First-principles data

According to AM05, Al2Ti (Cmmm, #65) has a density of states within about 0.2 eV of the Fermi level of 0.447 states/eV per atom.

At the r2SCAN meta-GGA level, Al2Ni3PdZr2 (P3m1, #156) shows a lattice constant a of 4.123 Å, a lattice constant c of 8.232 Å, a density of 7.111 g/cm³ and a mean distance to the nearest neighbour of 2.516 Å.

At the WC level, C3Ta2Zr (P4/nmm, #129) shows a density of states within about 0.4 eV of the Fermi level of 0.289 states/eV per atom.

At the HSE06 hybrid DFT level, YScIn2N4 (P4mm) (-1% biaxial strain in the (001) plane) shows a lowest optical phonon at the zone centre (negative if imaginary) of 111.2 cm⁻¹.

At the vdW-DF-C09 level, AgGaGeSe4 (I-4, #82) (+2.4% uniaxial strain along [100]) shows a volume of 25.1 Å³ per atom.

According to HSE06 hybrid DFT, Ag2MgO4Si (I-42m, #121) has a calculated smallest direct gap of 2.573 eV and a hole mass (harmonic mean over directions) of 2.335 m_e.

At the PET-MAD-S 1.6 (machine-learned potential) level, O12WY6 (R-3, #148) (-3% biaxial strain in the (11-20) plane) shows an energy relative to the unstrained cell of 20.25 meV/atom and a mean in-plane stress, positive in tension of -8.338 GPa.

According to DFT-LDA, CoKO2 (P4/nmm, #129) (-2% biaxial strain in the (001) plane) (remark: not the ground state) has a net moment of 1.00 μB per atom.

At the rVV10 level, AgAuS (P21/m) (+1% biaxial strain in the (100) plane) shows an energy relative to the unstrained cell of 0.881 meV/atom and a mean in-plane stress, positive in tension of 0.592 GPa.

According to r2SCAN meta-GGA, O2Zr (Pbca, #61) (on the lattice of SnO2) (remark: without LO-TO splitting) has a top optical phonon of 849 cm⁻¹. In experiments on unstrained O2Zr (monoclinic, P21/c), the highest zone-centre phonon is 753 cm⁻¹ (powder, Raman spectroscopy).

According to OFR2, BaLa2Mg3 (P4/mmm, #123) (-3% uniaxial strain along [110]) has a volume of 32.7 Å³ per atom.

According to DFT (PBEsol), Cl5Cs2OTa (I4mm, #107) (remark: without LO-TO splitting) has a top optical phonon of 902 cm⁻¹.

According to mBEEF, In6Ir (P4/mmm, #123) (-3% biaxial strain in the (001) plane, other dimensions held) has a density of states within about 0.2 eV of the Fermi level of 0.445 states/eV per atom.

According to r2SCAN meta-GGA, Mg4Zn3O7 (I4/mmm) (-3% biaxial strain in the (001) plane) has a mean lattice thermal conductivity at 300 K of 14.88 W/(m K), a lattice thermal conductivity across the c axis at 300 K of 18.75 W/(m K) and a mean lattice thermal conductivity at 300 K with a single isotope of each element of 15.60 W/(m K).

At the HSE06 hybrid DFT level, α-quartz GeO2 shows a calculated band gap of 5.48 eV. In the lab, GeO2 (P3121) shows a band gap of 6.6 eV (hexagonal, quartz type).

According to DFT-LDA, Hf2PtSe8Sn (P3m1, #156) has a calculated smallest direct gap of 1.002 eV.

At the DFT (PBEsol) level, MgNi2Pd3 (P-3m1, #164) shows an energy of formation of -0.18 eV per atom.

At the r2SCAN meta-GGA level, I4InKRb2 (P2/m, #10) (remark: without LO-TO splitting) shows a top optical phonon of 109 cm⁻¹.

According to HSE06 hybrid DFT, BaCu2O2 (I4_1/amd, #141) (+4.5% shear strain between [001] and [100]) has a calculated band gap of 2.56 eV.

At the PET-MAD-S 1.6+D3(BJ) (machine-learned potential) level, PTa (I4_1md, #109) (-0.8% uniaxial strain along [110]) shows an energy relative to the unstrained cell of 0.986 meV/atom and a uniaxial stress, positive in tension of -2.626 GPa.

At the DFT (PBEsol) level, K2YBiS4 (P2/m) (+1.5% uniaxial strain along [100]) shows an energy relative to the unstrained cell of 1.312 meV/atom and a uniaxial stress, positive in tension of 1.092 GPa.

At the HSE06 hybrid DFT level, InGaBP3 (P3m1) (-2% uniaxial strain along [0001]) shows a calculated smallest direct gap of 0.857 eV.

According to DFT (PBEsol), As4HgSc4Se (R3m, #160) has a lowest optical phonon at the zone centre (negative if imaginary) of 11.68 cm⁻¹, a mean electronic relative permittivity of 9.252 and a long-wavelength refractive index (mean over directions) of 3.042.

According to vdW-DF2, BeKSb (P-6m2, #187) has a bulk modulus of 30 GPa.